Simulation summary

r2SCAN+rVV10 gives Au3NbTe4 (Fmm2, no. 42) a volume of 28.9 Å³ per atom.
HSE06+D3 predicts that β-tellurium dioxide (Pbca, no. 61) has a volume of 15.0 Å³ per atom. Experimentally, TeO2 (Pbca) has a volume of 15.36 Å³/atom (diffraction).